Simulation summary

tetragonal thallium aluminum hydride TlAlH₄ in I4/mcm, (001) plane strained biaxially by +1.5% | HSE | calculated Eg (direct) 0.740 eV
orthorhombic cesium gold telluride CsAuTe in Pmma | GGA-PBEsol | lattice constant b 5.389 Å | lattice constant c 7.246 Å | crystal density 6.568 g/cm^3 | avg. NN distance rNN 2.979 Å [measured: a = 6.211, b = 5.327, c = 7.172 Å (diffraction, on the paper's own axes)]
tetragonal ZrGeO₄ in P4̄m2, keeping the ZrHfO₄ lattice | HSE06@PBE | calculated band-gap energy 1.52 eV
rhombohedral lutetium yttrium aluminum oxide LuYAl₂O₆ in R32 | r²SCAN (remark: doubtful: it includes the strain energy of another functional's geometry) | heat of formation -3.56 eV atom⁻¹
tetragonal barium hafnium telluride Ba₂HfTe₄ in I4/mmm, (001) plane strained biaxially by +2.4% | GGA-PBE (remark: doubtful) | near-Fermi-level density of states (DOS, window half-width ≈ 0.2 eV) 0.100 states/eV per atom
MoCrSi2 in P21, +1.6% biaxial strain in the (100) plane, other dimensions held | GGA-PBEsol | near-Fermi-level density of states (DOS, window half-width ≈ 0.2 eV) 0.936 states/eV per atom | energy relative to the unstrained structure 10.71 meV atom⁻¹ | average in-plane stress (tensile positive) 7.858 GPa
bct Sn in I4/mmm, (110) plane strained biaxially by +1.2% | GGA-PBEsol (remark: doubtful) | energy relative to the unstrained structure 1.425 meV atom⁻¹
orthorhombic zirconium hafnium sulfide ZrHfS₄ in Cmmm | GGA-PBEsol | average volume per atom 22.3 Å^3/atom
rhombohedral BiFeO₃ in R3c, under biaxial strain of -3% in the (101̄0) plane, other dimensions fixed | GGA-PBE (remark: not the ground state) | near-Fermi-level density of states (DOS, window half-width ≈ 0.2 eV) 0.623 states/eV per atom | spin polarisation in the vicinity of the Fermi level -59.71 % | highest spin magnetic moment among all atomic sites 2.905 μ_B | energy relative to the unstrained structure 12.77 meV atom⁻¹ | average in-plane stress (tensile positive) -5.560 GPa [measured: unstrained BiFeO3 (rhombohedrally distorted perovskite, R3c): ordered moment = 4.11 μB (single crystal, for Fe)]
TlPbI3 in Pm-3m, on the lattice of CsPbI3 | GGA-PBE | arithmetic mean of the Voigt and Reuss shear moduli 4.99 GPa | E_Hill 13.30 GPa | elastic stiffness constant C11 32.32 GPa | elastic stiffness constant C12 3.75 GPa | elastic stiffness constant C44 2.01 GPa
trigonal niobium tungsten molybdenum sulfide NbWMo₂S₈ in P3m1 | DFT-LDA | calculated band-gap energy 0.00 eV
Ti in Fm-3m, +1.5% biaxial strain in the (110) plane | GGA-PBE | average volume per atom 17.6 Å^3/atom [measured: unstrained Ti (P63/mmc): volume = 17.64 Å³/atom (diffraction)]
Sn4S7Se in Pm | HSEsol | calculated band-gap energy 1.49 eV
cubic gadolinium nickel gallium silicide Gd₄NiGa₆Si₆ in Im3̄m | PBE+U | magnetic moment per atom 0.00 μ_B/atom
trigonal aluminum indium nitride Al₅InN₆ in P31m, (0001) plane strained biaxially by +1.5% | GGA-PBE (remark: without LO-TO splitting) | ω_max(Γ) 719 1/cm
trigonal Ti₃Mo₃C₄Si₂ in P3m1 | GGA-PBEsol | average volume per atom 11.7 Å^3/atom
orthorhombic nickel palladium germanide NiPdGe₂ in Pmn2₁, (001) plane strained biaxially by -4.5% | SevenNet-l3i5 (machine-learned potential) | energy relative to the unstrained structure 23.08 meV atom⁻¹ | average in-plane stress (tensile positive) -5.421 GPa
In₂SeS, 2D sheet | HSEsol (remark: doubtful) | E_vac − E_CBM 4.33 eV
trigonal Mn₂PCl in P3m1 | GGA-PBEsol (remark: not the ground state) | average volume per atom 16.1 Å^3/atom
monoclinic intermetallic Co₃In₂Bi₂ in C2/m | GGA-PBEsol | magnetic moment per atom 0.16 μ_B/atom
Zr12MnCoTe4 in P-62m, +1% biaxial strain in the (0001) plane | SevenNet-0 (machine-learned potential) | average volume per atom 21.7 Å^3/atom
monoclinic Sn₂Ge₃Si₃ in Cm, ε_[100] = +2.4%, uniaxial | GGA-PBE | near-Fermi-level density of states (DOS, window half-width ≈ 0.4 eV) 0.068 states/eV per atom
GeSe, 2D sheet | GGA-PBEsol | calculated Eg (direct) 2.488 eV
orthorhombic Si₂CN₄ in Aea2 | GFN1-xTB (tight binding) | average volume per atom 14.3 Å^3/atom
monoclinic AuCu₂SbO₄ in P2/m | r²SCAN | near-Fermi-level density of states (DOS, window half-width ≈ 0.2 eV) 0.472 states/eV per atom
Os3Si in Fm-3m | GGA-PBE | near-Fermi-level density of states (DOS, window half-width ≈ 0.2 eV) 1.407 states/eV per atom | average electron speed at the Fermi level 2.719 10⁵ m/s
monoclinic sodium gold oxide NaAuO₂ in C2/m | GGA-PBE (remark: doubtful) | avg. NN distance rNN 2.136 Å | lattice constant b 3.052 Å | avg. NN distance at the Au site (4 neighbors) 2.035 Å
rhombohedral GaInPSb in R3m, ε_[0001] = +0.8%, uniaxial | revPBE+D3 | energy relative to the unstrained structure 0.549 meV atom⁻¹ | uniaxial stress σ (positive in tension) 0.826 GPa
SbAlN2 in Cm | HSE06@PBE | calculated Eg (direct) 2.222 eV
InGaP2 in Pmn21 | GLLB-SC | calculated Eg (direct) 1.792 eV [measured: Ga0.5In0.5P (alloy, F-43m): band gap = 1.9 eV (298 K, direct, random alloy (disordered Ga/In))]
Al4PAs3 in Pmm2 | r²SCAN | heat of formation -0.66 eV atom⁻¹
rhombohedral strontium cadmium iridium oxide Sr₃CdIrO₆ in R3̄c, under biaxial strain of +1.6% in the (0001) plane, other dimensions fixed | DFT-LDA (remark: doubtful) | near-Fermi-level density of states (DOS, window half-width ≈ 0.4 eV) 0.364 states/eV per atom | spin polarisation in the vicinity of the Fermi level -31.25 % | energy relative to the unstrained structure 5.773 meV atom⁻¹